First-principles data

As measured, Si (Fd-3m) has a volume of 20.02 Å³/atom (300 K, diffraction). OFR2 predicts that simple hexagonal Si (P6/mmm, #191) (started as Cmcm) has a volume of 15.0 Å³ per atom.
PBEsol gives La4AgO7 (C2/m, #12) a volume of 15.3 Å³ per atom.